compound	symmetry	functional	static dielectric constant ε_0	experiment
ScCuSrS₃	Cmcm, No. 63	r2SCAN	17.6	-
Rb₂CaMgB₂O₆	P3̄m1, No. 164	HSE06	9.7	-
TlCaCl3	Pnma	r²SCAN+rVV10	12.4	-
CsCl-type CsF	-	r2SCAN	16.2	CsF (Fm-3m): static permittivity = 7.27 (4.2 K)
RhTeCl	C2/m, No. 12	r²SCAN+D4	13.1	-
W₃Ta₅Li₅O₂₄	R3, No. 146	r2SCAN	35.7	-
Ga2O3	Cc	r2SCAN	7.2	Ga2O3 (C2/m): static permittivity = 10 (approximate)
In₃Tl₃TeS₂	P31m, No. 157	r²SCAN+rVV10	45.3	-
KNaPdTe2	Cmc21	r2SCAN	12.0	-
BeBrCl	Cmmm	r²SCAN+rVV10	4.1	-
Zr₃Ac₂O₉	Pmma, No. 51	r2SCAN	34.4	-
BeCN₂	Fmm2, No. 42	r2SCAN	4.6	-